Calculated properties

free-standing (001) slab of monoclinic (P21/c) ZrO2 with 6 cation layers, 27 Å² surface cell, 1 HF added to each of the top and bottom faces by one-shot HSE06 on r2SCAN+rVV10 orbitals and geometries (remark: this method missed its lab check; sensitive to the arrangement of H; the k-mesh can miss a band edge) => E_vac − E_VBM(bulk) averaged over both surfaces 8.54 eV
hexagonal La2O3 (P-3m1), interstitial Na by r2SCAN with HSE06 band edges (remark: a lower state may be missing; a further charge may be stable) => max. stable charge state q 1 e, lower limit of the stable charge states 0.00 e
wurtzite Al0.75Sc0.25N with Lu on 8.33% of the cation sites, stress-free, one quasi-random Al32Sc12Lu4N48 cell, uniform polarization reversal through the layered hexagonal structure by r²SCAN (remark: not checked against measurements) => activation barrier for ferroelectric switching 119.7 meV per formula unit, energy of the switched state relative to the initial state, with the dopant sites unchanged 12.3 meV per formula unit, spontaneous polarization P_s (half the switched charge along c) 110.3 μC cm⁻²
alpha-cobalt (No. 194) by RPBE//rev-vdW-DF2 (remark: only collinear orders in a small cell were searched) => total magnetic moment per formula unit 1.61 μB, max. atomic moment 1.61 μB [measured: ordered moment = 1.71 μB (powder, for Co)]